When C6H4F8N2O6 [P-1] is calculated with HISS, the theoretical smallest direct gap is 7.360 eV.
We ran HSE06+D3(BJ) on AgGaSTe [R3m] and found that its theoretical smallest direct gap is 1.060 eV.
When LiCu2InTiSe4 [P-42m] is calculated with DSH, the theoretical smallest direct gap is 2.445 eV.
We ran GW (G₀W₀@PBEsol) on alpha-cristobalite GeO2 (uniaxial strain ∥ [110]: -2.4%, transverse dimensions constant) and found that its theoretical smallest direct gap is 5.982 eV. Measurements on unstrained GeO2 (rutile, P42/mnm) find a band gap of 4.68 eV (10 K, optical absorption).
When C6H11NO2 [P-1] is calculated with HSE06+D3(BJ), the theoretical smallest direct gap is 6.618 eV.
When Kr [Fm-3m] (at 2 GPa) is calculated with M08-SO, the theoretical smallest direct gap is 10.55 eV. In experiments on Kr (solid, Fm-3m) at ambient pressure, the band gap is 11.7 eV (20 K, optical absorption).
When C4Cl3CoO4Sn [R3] is calculated with rVV10, the theoretical smallest direct gap is 2.406 eV.
We ran HSE06+D3 on C4H9N [P21/c] (+2.25% shear strain between [100] and [010]) (remark: doubtful: the cell may not be fully relaxed) and found that its theoretical smallest direct gap is 5.610 eV and its hole mass (harmonic mean over directions) is 3.394 m_e.
We ran GGA-PBEsol on SrCa2Ga4O9 [R32] and found that its theoretical smallest direct gap is 2.605 eV.
We ran HSE on ordered Mg0.25Zn0.75S0.5Te0.25Se0.25 [Pm] and found that its theoretical smallest direct gap is 2.133 eV.
We ran HSE on K4Li2AlGaP4 [I222] (at 8 GPa) and found that its theoretical smallest direct gap is 2.805 eV and its hole mass (harmonic mean over directions) is 0.861 m_e.
We ran MS2 on Mg5TeSe4 [Immm] and found that its theoretical smallest direct gap is 1.285 eV.
We ran vdW-DF2 on scheelite-type SrMoO4 (at 8 GPa) and found that its theoretical smallest direct gap is 3.480 eV.
We ran PBEsol+SOC on SrMgYTaO6 [F-43m] and found that its theoretical smallest direct gap is 3.103 eV.
When ordered Ga0.8Al0.2As0.6Sb0.4 [Imm2] (at 1 GPa) is calculated with HLE16, the theoretical smallest direct gap is 0.471 eV.
We ran HSE on Zr2NiS4 [Cm] (uniaxially strained by -3% along [010]) and found that its theoretical smallest direct gap is 0.547 eV.
When fluorite CaF2 (+1.5% equibiaxial strain in (110)) is calculated with AM05, the theoretical smallest direct gap is 7.425 eV. When unstrained CaF2 (fluorite, Fm-3m) is measured, the smallest direct gap is 11.7 eV (single crystal, Γ15-Γ1 interband transition, above exciton peak, reflection spectra).
We ran evGW@r²SCAN on γ-PbGe4O9 and found that its theoretical smallest direct gap is 6.119 eV.
When ZnSiO3 [R32] (-1.5% equibiaxial strain in (0001)) is calculated with HSE06@PBE, the theoretical smallest direct gap is 5.898 eV.
We ran LDA on C18H8N4O2 [C2/m] (at 2 GPa) and found that its theoretical smallest direct gap is 1.061 eV.
When Rb2CaSe2O8 [R-3m] (-0.75% biaxial strain in the (0001) plane) is calculated with DSH, the theoretical smallest direct gap is 8.625 eV.
We ran r²SCAN on La2AgAs2O [C2/m] (uniaxially strained by +1.6% along [001]) and found that its theoretical smallest direct gap is 0.356 eV.
When 27H-SiC [P3m1] (-0.5% biaxial strain in the (0001) plane) is calculated with HSE, the theoretical smallest direct gap is 4.079 eV, the energy relative to the unstrained cell is 1.024 meV/atom and the mean in-plane stress, positive in tension is -3.223 GPa. Measurements on unstrained SiC (cubic, F-43m) find a smallest direct gap of 6.0 eV (300 K).
We ran LDA on SrZrO3 [Pnma] (uniaxially strained by +1.2% along [100]) and found that its theoretical smallest direct gap is 3.629 eV.
When SrTiN2O8 [C2/c] (-3.6% biaxial strain in the (100) plane) is calculated with GGA-PBEsol, the theoretical smallest direct gap is 2.268 eV.
When 1T-HfSe2 [P-3m1] (+4.5% uniaxial strain along [1-100]) is calculated with HLE17, the theoretical smallest direct gap is 1.348 eV. Measurements on unstrained HfSe2 (1T, P-3m1) find a smallest direct gap of 2.02 eV (reflectivity).
When PdSBr [C2/m] is calculated with LAK, the theoretical smallest direct gap is 1.156 eV.
When Sc2CI2 [P-3m1] (-1% biaxial strain in the (0001) plane) is calculated with M06-SX, the theoretical smallest direct gap is 2.141 eV.
When LiCa2AgCl6 [R3] (+2% equibiaxial strain in (0001)) is calculated with r²SCANh, the theoretical smallest direct gap is 5.071 eV.
When wurtzite InSb is calculated with HSE, the theoretical smallest direct gap is 0.334 eV. Measurements on InSb (zincblende, F-43m) find a band gap of 0.17 eV (300 K).
We ran M08-HX on In4Al2Sb3As3 [P-4m2] (-2.4% equibiaxial strain in (001)) and found that its theoretical smallest direct gap is 2.803 eV and its median energy of the optical transitions is 6.641 eV.
When Zn2TlAlCl4 [Cm] (in the Hg2TlAlCl4 lattice) is calculated with B1WC, the theoretical smallest direct gap is 1.715 eV.